First-principles data

[DFT-r2SCAN] α-Al2ZnS4: static dielectric constant = 10.6
[anisotropic Eliashberg theory in PBEsol] Heusler InZrAu2 (Fm-3m): superconducting temperature by anisotropic Eliashberg theory = 0.5 K
[DD-RSH-CAM with spin-orbit coupling] MgNaAs (P4/nmm): calculated band gap = 2.04 eV
[DFT-r2SCAN] RhPtO2 (R-3m): volume = 11.9 Å³ per atom
[DFT (LDA)] Bi2MgBa (I4/mmm): calculated band gap = 0.00 eV
[r2SCAN+rVV10] TiCaSiO5 (C2/c): volume = 11.4 Å³ per atom [experiment: volume = 11.43 Å³/atom (diffraction)]
[DFT-r2SCAN] IrPt2O6 (C2/m): largest atomic moment = 0.37 μB, magnetisation = 0.00 T, lead of parallel spins over the best other order = -14 meV per magnetic atom
[r2SCAN+rVV10] ZrTe5 (Cmcm): formation energy = -0.57 eV per atom